| crystal | space group | system | theory | result | expt. |
|---|---|---|---|---|---|
| NiFe₂Co | P6̄m2, hexagonal | - | PET-OMat-S (machine-learned potential) | arithmetic mean of the Voigt and Reuss shear moduli 44.83 GPa; polycrystalline Young's modulus (Hill) 120.7 GPa; C11 207.1 GPa; C12 140.1 GPa; C13 61.16 GPa; C33 241.2 GPa | - |
| rock salt ScN | - | - | DFT (PBEsol) | arithmetic mean of the Voigt and Reuss shear moduli 165.6 GPa; polycrystalline Young's modulus (Hill) 394.7 GPa; C11 426.7 GPa; C12 106.4 GPa; C44 169.4 GPa; Voigt-Reuss-Hill Poisson ratio ν_VRH 0.191 | - |
| SnPtS₂Se₂ | Imm2, orthorhombic | - | DFT (PBE) | arithmetic mean of the Voigt and Reuss shear moduli 24.05 GPa; polycrystalline Young's modulus (Hill) 59.62 GPa; Voigt-Reuss-Hill Poisson ratio ν_VRH 0.239; longitudinal wave speed c_L in a polycrystal 3.420 km s⁻¹; shear sound speed (polycrystalline) 2.002 km s⁻¹ | - |
| SrTiO₃ | Pm3̄m, cubic | at the lattice parameters of SrMnO₃ | PET-OMat-S (machine-learned potential) | arithmetic mean of the Voigt and Reuss shear moduli 122.2 GPa; polycrystalline Young's modulus (Hill) 306.8 GPa; C11 385.7 GPa; C12 120.0 GPa; C44 115.6 GPa; Voigt-Reuss-Hill Poisson ratio ν_VRH 0.255 | unstrained SrTiO3 (Pm-3m): shear modulus = 115 GPa, Young's modulus = 285 GPa, C12 = 102.7 GPa (single crystal, 300 K), C44 = 123.6 GPa (single crystal, 293 K, ultrasonic), Poisson's ratio = 0.23; unstrained SrTiO3 (cubic, Pm-3m): C11 = 318.1 GPa (single crystal) |